{"formula": "La6IrO12", "sg": "R-3", "xc": "AM05+U+SOC", "largest local spin magnetic moment μ_spin [μ_B]": 1.254, "maximum absolute local orbital moment [μ_B]": 0.127}
{"formula": "Tl2VI5Br", "sg": "I4mm", "case": "lattice fixed to that of Cs2VI5Br", "xc": "DFT-LDA", "largest local spin magnetic moment μ_spin [μ_B]": 1.236}
{"formula": "V3Se4", "sg": "P-1", "case": "+0.75% uniaxial strain along [001]", "xc": "r2SCAN meta-GGA", "remark": "doubtful: it relaxed to a cell whose proportions differ from the given one's by over 8%", "largest local spin magnetic moment μ_spin [μ_B]": 2.369, "strain energy [meV/atom]": 0.287, "longitudinal stress in uniaxial tension (+) or compression (−) [GPa]": 0.717}
{"formula": "CuFeBr2I2", "sg": "P1", "case": "-1% biaxial strain in the (010) plane", "xc": "SCAN0", "largest local spin magnetic moment μ_spin [μ_B]": 3.976}
{"formula": "Ba2MnO3", "sg": "P-3m1", "case": "at 8 GPa", "xc": "HSE06 hybrid DFT", "largest local spin magnetic moment μ_spin [μ_B]": 4.571}
{"formula": "KMnSb", "sg": "P4/nmm", "xc": "SCAN", "largest local spin magnetic moment μ_spin [μ_B]": 4.194, "measured": "ordered moment = 4 μB (for Mn, give or take 0.1, at 11 K, by neutron diffraction, on a powder)"}
{"formula": "LiVBr4", "sg": "P2/m", "case": "120° spin-spiral state", "xc": "DFT-LDA", "largest local spin magnetic moment μ_spin [μ_B]": 1.678, "energy with respect to the calculation started from parallel spins [meV per V atom]": 18.76}
{"formula": "Cs2Ag3FeO4", "sg": "Ibam", "xc": "PBE+U", "largest local spin magnetic moment μ_spin [μ_B]": 4.140}
{"formula": "FeWO4Cl", "sg": "Pmmn", "case": "spins parallel", "xc": "rMS-RPBEl", "largest local spin magnetic moment μ_spin [μ_B]": 4.050}
{"formula": "RbMnSe2", "sg": "C2/c", "xc": "HSE06 hybrid DFT", "largest local spin magnetic moment μ_spin [μ_B]": 3.676}
{"formula": "Li2UO3", "sg": "C2/m", "xc": "HSE12", "largest local spin magnetic moment μ_spin [μ_B]": 1.619}
{"formula": "Sn2MnTe4", "sg": "C2/m", "case": "up-up-down spin configuration", "xc": "HSE06 hybrid DFT", "largest local spin magnetic moment μ_spin [μ_B]": 4.207}
{"formula": "manganous bromide", "sg": "C2/m", "xc": "optB86b-vdW", "largest local spin magnetic moment μ_spin [μ_B]": 4.379, "measured": "MnBr2 (CdI2 type, P-3m1): ordered moment = 5 μB (for Mn)"}
{"formula": "murdochite-type Mg6MnO8", "case": "uniaxial [001] strain of -0.5%", "xc": "r2SCAN meta-GGA", "largest local spin magnetic moment μ_spin [μ_B]": 2.658}
{"formula": "Ba2MnB2O6", "sg": "C2/m", "case": "spins ferromagnetic", "xc": "MS1", "largest local spin magnetic moment μ_spin [μ_B]": 4.575}
{"formula": "La2FeCoO6", "sg": "R-3", "xc": "r2SCAN+SOC", "largest local spin magnetic moment μ_spin [μ_B]": 3.935, "maximum absolute local orbital moment [μ_B]": 0.018}
{"formula": "BaMgMnO4", "sg": "I4mm", "xc": "HLE16", "largest local spin magnetic moment μ_spin [μ_B]": 3.291}
{"formula": "silver iron oxide", "sg": "P6_3/mmc", "case": "AFM ↑↓↑↓", "xc": "DFT (PBEsol)", "largest local spin magnetic moment μ_spin [μ_B]": 1.108, "relative energy ΔE (FM start = 0) [meV per Fe atom]": 11.38, "electronic DOS in a window of about ±0.4 eV centered on the Fermi energy [states/eV per atom]": 0.697}
{"formula": "wolframite-type nickel(II) molybdate", "xc": "mTASK", "largest local spin magnetic moment μ_spin [μ_B]": 1.740, "measured": "NiMoO4 (C2/m): ordered moment = 1.62 μB (for Ni, 1.5 K, neutron powder diffraction)"}
{"formula": "TlCuF3", "sg": "Pm-3m", "xc": "sX-LDA", "largest local spin magnetic moment μ_spin [μ_B]": 0.748}
{"formula": "beta-oxygen", "case": "at 0.5 gigapascals", "xc": "DFT-LDA", "largest local spin magnetic moment μ_spin [μ_B]": 0.625}
{"formula": "Na3RuF7", "sg": "Cm", "case": "lattice fixed to that of Ag3RuF7", "xc": "HSE06 hybrid DFT", "largest local spin magnetic moment μ_spin [μ_B]": 1.381}
{"formula": "YCuF6", "sg": "R-3", "xc": "rSCAN", "largest local spin magnetic moment μ_spin [μ_B]": 1.188}
{"formula": "copper(II) metavanadate", "sg": "P-1", "case": "(001) biaxial strain, ε = -0.8%", "xc": "rMS-RPBEl", "largest local spin magnetic moment μ_spin [μ_B]": 0.646, "measured": "unstrained CuV2O6 (triclinic, P-1): ordered moment = 0.72 μB (for Cu, 0 K, powder neutron diffraction with NMR extrapolation)"}
{"formula": "Fe4O5", "sg": "Cmcm", "xc": "HSE06 hybrid DFT", "remark": "not the ground state; doubtful: the result may owe much to the strain of another method's geometry", "largest local spin magnetic moment μ_spin [μ_B]": 3.865}
{"formula": "Ti4IrCo", "sg": "P4/mmm", "case": "+1.2% shear strain between [100] and [001]", "xc": "DFT (PBEsol)", "remark": "doubtful", "largest local spin magnetic moment μ_spin [μ_B]": 0.301}
{"formula": "HMnOI", "sg": "Pmc2_1", "case": "(010) biaxial strain, ε = -2%", "xc": "HSE06 hybrid DFT", "largest local spin magnetic moment μ_spin [μ_B]": 4.575}
{"formula": "CrMn2I6", "sg": "C2/m", "xc": "PBEsol+SOC", "largest local spin magnetic moment μ_spin [μ_B]": 4.353, "maximum absolute local orbital moment [μ_B]": 0.057}
{"formula": "TiMoNbO6", "sg": "P-31c", "xc": "DFT (PBEsol)", "remark": "not the ground state", "largest local spin magnetic moment μ_spin [μ_B]": 1.646}
{"formula": "gadolinium orthogallate", "sg": "Pm-3m", "case": "lattice fixed to that of LaGaO3", "xc": "HSE06 hybrid DFT", "largest local spin magnetic moment μ_spin [μ_B]": 6.857}
{"formula": "Ba4ZrTaRu2O12", "sg": "R-3m", "case": "-0.5% biaxial strain in the (0001) plane", "xc": "DFT (PBEsol)", "largest local spin magnetic moment μ_spin [μ_B]": 0.870, "strain energy [meV/atom]": 0.489, "half-trace of the in-plane stress tensor (compression negative) [GPa]": -1.117}
{"formula": "Rb5RhTeO2", "sg": "P4/mmm", "xc": "r2SCAN+SOC", "largest local spin magnetic moment μ_spin [μ_B]": 1.386, "maximum absolute local orbital moment [μ_B]": 0.021}